When Pb4Sn3Te7 (space group C2/m) (+2% uniaxial strain along [100]) is calculated with DFT-PBE, the volume is 35 A^3/atom.
We ran PET-MAD-S 1.6+D3(BJ) (machine-learned potential) on CdMgSSe (space group P3m1) and found that its volume is 25 A^3/atom.
When EuNi2As2 (space group I4/mmm, #139) is calculated with MACE-MPA-0 (machine-learned potential), the volume is 17 A^3/atom.
When hcp Ag (space group P63/mmc) is calculated with MACE-MPA-0 (machine-learned potential), the volume is 18 A^3/atom. Measurements on it find a volume of 17.81 Å³/atom (diffraction).